Simulation summary

According to SevenNet-0 (machine-learned potential), Sb2POBr (P4/nmm, No. 129) has a volume of 24 Å^3/atom. According to MACE-MPA-0 (machine-learned potential), Pb2SeS (P-4m2) has a volume of 39 Å^3/atom. Experiment gives TaC (Fm-3m) a volume of 11.04 Å³/atom (diffraction). According to DFT (PBEsol), rocksalt TaC (Fm-3m, No. 225) has a volume of 11 Å^3/atom. According to DFT (r2SCAN), InAlB2N4 (P3m1, No. 156) has a volume of 9 Å^3/atom. Measurements on PdSi (Pnma) find a volume of 14.65 Å³/atom (diffraction). At the DFT (PBEsol) level, MnP-type PdSi (Pnma) shows a volume of 15 Å^3/atom. At the PET-OMat-S (machine-learned potential) level, Au3Sb (Pmmn, No. 59) (remark: doubtful: it relaxed to a cell whose proportions differ from the given one's by over 8%) shows a volume of 20 Å^3/atom. According to MACE-MPA-0 (machine-learned potential), Y2In3N5 (R-3m) has a volume of 14 Å^3/atom. Measurements on CaTiO3 (Pnma) find a volume of 11.18 Å³/atom (diffraction). At the SCAN level, CaTiO3 (Amm2, No. 38) shows a volume of 12 Å^3/atom.